DFT results

Calculations on CdGa2 in No. 139 (lattice fixed to that of InGa2) with HSE06 (remark: doubtful: it relaxed to a cell whose proportions differ from the given one's by over 8%) yield an elastic Debye temperature of 113.6 K. Calculations on Mo16AgAu in No. 12 with PBEsol yield an elastic Debye temperature of 338.2 K. Calculations on BiSbO4 in I41/amd (on the lattice of BiVO4) with r2SCAN yield an elastic Debye temperature of 272.4 K. Calculations on CoNi2Sn8 in P-1 with r2SCAN yield an elastic Debye temperature of 238.3 K. Calculations on orthorhombic perovskite magnesium titanate in No. 62 with r2SCAN yield an elastic Debye temperature of 829.9 K. When MgTiO3 (R-3) is measured, the Debye temperature is 687 K (from elastic constants, from the density and sound velocities measured by Liebermann). With r2SCAN, we obtain for Sr2CoH5 in No. 107 an elastic Debye temperature of 405.4 K. With PET-OMat-S (machine-learned potential), we obtain for Ga4Al2P3As3 in No. 6 an elastic Debye temperature of 382.4 K. With optB88-vdW, we obtain for CaSe2 in No. 15 an elastic Debye temperature of 247.9 K. With r2SCAN, we obtain for Ti5In3 in No. 65 an elastic Debye temperature of 346.3 K. Calculations on CsRb3Gd4S8 in R-3m with PBEsol yield an elastic Debye temperature of 257.0 K. With HSE06, we obtain for NiMoH6 in No. 166 an elastic Debye temperature of 482.8 K. Calculations on ordered In0.4Al0.6P0.8Sb0.2 in No. 44 (lattice fixed to that of In2Al3As4Sb) with PBEsol yield an elastic Debye temperature of 346.5 K. Calculations on VMnCoPt in No. 47 with PBEsol (remark: doubtful) yield an elastic Debye temperature of 510.3 K. With PBEsol, we obtain for Ba2LaNbO6 in No. 12 an elastic Debye temperature of 347.4 K. With r2SCAN, we obtain for Ga4SbAs3 in P63mc an elastic Debye temperature of 322.3 K. Calculations on GaNbO4 in P2/c with PBEsol yield an elastic Debye temperature of 554.8 K. Calculations on ordered Sc0.8Ga0.2N in No. 119 with PBEsol yield an elastic Debye temperature of 490.9 K. With r2SCAN, we obtain for In2Al3As4Sb in Imm2 (on the lattice of Ga2Al3As4Sb) an elastic Debye temperature of 301.5 K. With PBEsol, we obtain for Cu3Ni3Cd2 in Pmmm an elastic Debye temperature of 355.2 K. Calculations on Sr3NbN3 in No. 63 with PBEsol yield an elastic Debye temperature of 346.4 K. With PBEsol, we obtain for niobium carbide in No. 71 (lattice fixed to that of NbB) an elastic Debye temperature of 764.0 K. Experiment gives unstrained NbC (NaCl type, Fm-3m) a Debye temperature of 740 K (from elastic constants). With PBEsol, we obtain for TaNb2MoC4 in No. 1 (P1 ordering) an elastic Debye temperature of 688.6 K. Calculations on CrTa4ZrB6 in No. 10 with r2SCAN yield an elastic Debye temperature of 536.0 K. With r2SCAN, we obtain for Nb8CuNi3 in No. 12 an elastic Debye temperature of 371.8 K.